Calculated properties

Compound	Symmetry	System	measured	Theory	Remark	Result
orthorhombic Ba2O5W	Pnma, orthorhombic	-	-	r2SCAN meta-GGA	without LO-TO splitting	top optical phonon 842 cm-1
rhombohedral ordered CdS0.2Se0.8	R3m, rhombohedral	-	-	GGA-PBEsol	-	lowest optical phonon at the zone centre (negative if imaginary) 24.31 cm⁻¹; mean lattice thermal conductivity at 300 K 6.790 W/(m K); lattice thermal conductivity across the c axis at 300 K 6.728 W/(m K); mean lattice thermal conductivity at 300 K with a single isotope of each element 6.952 W/(m K)
hexagonal Mg2Ti	P6/mmm, hexagonal	-	-	EAM (force field)	-	shear modulus (Hill average) 23.68 GPa; Young's modulus (Hill average) 64.37 GPa; elastic constant C11 116.7 GPa; elastic constant C12 61.23 GPa; elastic constant C13 36.18 GPa; elastic constant C33 189.8 GPa
orthorhombic AgNb5	Cmmm, orthorhombic	constrained to the Nb5Cu lattice	-	MACE-MPA-0 (machine-learned potential)	without LO-TO splitting	top optical phonon 226 cm-1
tetragonal rutile tin dioxide	-	-3% [001] uniaxial strain	unstrained SnO2 (rutile, P42/mnm): highest zone-centre phonon 779.2 cm⁻¹ (powder, Raman)	r2SCAN meta-GGA	without LO-TO splitting	top optical phonon 772 cm-1
L12 FeCu3	Pm-3m	-	-	HSE06 hybrid DFT	not the ground state	volume 12.5 Å³/atom
rhombohedral Al3GaP2Sb2	R3m, rhombohedral	+3.6% [11-20]/[1-100] shear strain	-	GGA-PBEsol	doubtful: differences from other cells or methods may come from unequal k-meshes, smearings or other settings; without LO-TO splitting	top optical phonon 425 cm-1
rhombohedral I2KTl	R3m, rhombohedral	+4.5% [11-20] uniaxial strain	-	SG4	-	static permittivity 10.8
Ru2Si3	I4/mmm	-	-	rev-vdW-DF2	-	density of states within about 0.2 eV of the Fermi level 0.755 states/eV per atom; spin polarisation near the Fermi level -17.55 %; largest spin moment on one atom 0.345 μB
tetragonal Ir2ZnZr	P4/mmm, tetragonal	(110) in-plane biaxial strain of +1.5%	-	vdW-DF3-opt1	-	volume 15.6 Å³/atom
CaAgGa2Ge	I4mm	-	-	r2SCAN meta-GGA	-	energy of formation -0.37 eV/atom
MnFe2Ni	P4/mmm	at 2.5 GPa	-	PET-OMat-S (machine-learned potential)	doubtful: it relaxed to a cell whose proportions differ from the given one's by over 8%	lowest optical phonon at the zone centre (negative if imaginary) 194.2 cm⁻¹